Na4LiI5 [R-3m] by r2SCAN → volume 32.4 Å3/atom
intermetallic TaMoZn4 [#216] by r2SCAN → volume 14.1 Å3/atom
ZrTiB4 (zirconium titanium boride) [#71] by PET-MAD-S 1.6 (machine-learned potential) → volume 9.5 Å3/atom
P4Se3 [#62] by r2SCAN+D3(BJ) → volume 26.5 Å3/atom
intermetallic Ta3W5 [#119] by r2SCAN+SOC → volume 16.5 Å3/atom
Al2ZrO5 (aluminum zirconium oxide) [#63] by rigid-ion Morse (force field) → volume 11.2 Å3/atom
Sc3GaO (scandium gallium oxide) [#194] by PBEsol → volume 16.1 Å3/atom
intermetallic Y3CuZn2 [#123] by MACE-MPA-0 (machine-learned potential) → volume 22.3 Å3/atom
AgScGeO4 [#82] by PBEsol → volume 16.0 Å3/atom
AgSbAs2 [#122] by HSE06 → volume 27.4 Å3/atom
GaNbO4 (gallium niobium oxide) [#119] by r2SCAN → volume 12.2 Å3/atom [measured: GaNbO4 (C2): volume 12.59 Å³/atom (diffraction)]
MgSiF6 [#225] by r2SCAN → volume 12.2 Å3/atom
In5N2PAs2 [#160], +1.6% biaxial strain in the (0001) plane by r2SCAN → volume 22.8 Å3/atom
Cu2CdSiSSe3 [Cm], +0.8% uniaxial strain along [100] by PBEsol → volume 21.1 Å3/atom
zinc-blende AlAs [F-43m] by r2SCAN → volume 22.9 Å3/atom [measured: volume 22.67 Å³/atom (diffraction)]
NiZn5 [R32] by HSE06 → volume 13.6 Å3/atom